First-principles data

| crystal | symmetry | functional | remark | result | lab value |
|---|---|---|---|---|---|
| VSClBr | Imm2, #44 | rSCAN | - | net moment 0.25 μB per atom | - |
| MgZn2O3 | Cm | rigid-ion Morse (force field) | - | energy relative to the Cmc21 order with 33% unlike pairs 0.340 meV/atom | - |
| wurtzite indium(III) antimonide | - | LDA | - | density 5.834 g/cm³; mean distance to the nearest neighbour 2.794 Å; lattice constant a 4.554 Å; lattice constant c 7.498 Å; mean distance from the Sb site to its 4 nearest neighbours 2.796 Å | InSb (P63mc): a = 4.571, c = 7.522 Å (nanostructure, X-ray diffraction); InSb (cubic -43m, F-43m): density = 5770 kg/m³ |
| tetragonal lead titanium oxide | P4mm, #99 | LDA | doubtful: it includes the strain energy of another functional's geometry | energy relative to the Pm-3m structure -10.36 meV/atom | - |